Co2SiO4 (Imma): calculated and measured properties

Volume
- calculated, HSE06 hybrid DFT: 9.86 Å³/atom
- calculated, r2SCAN+U: 9.89 Å³/atom
- calculated, r2SCAN meta-GGA: 9.77 Å³/atom
- measured: 9.87 Å³/atom (diffraction)

Density
- calculated, r2SCAN meta-GGA: 5.1 g/cm³
- calculated, HSE06 hybrid DFT: 5.05 g/cm³
- calculated, r2SCAN+U: 5.03 g/cm³
- measured: 5.044 g/cm³ (beta (modified spinel), from unit cell)
- measured: 5.05 g/cm³ (beta (modified spinel))